Simulation summary

crystal; symmetry; method; volume [Å³ per atom]; measured
Ti2VCN2; No. 139; PET-MAD-S 1.6 (machine-learned potential); 9.4; -
chalcopyrite CuAlS2; I-42d; DFT (PBEsol); 18.1; volume = 18.38 Å³/atom (diffraction)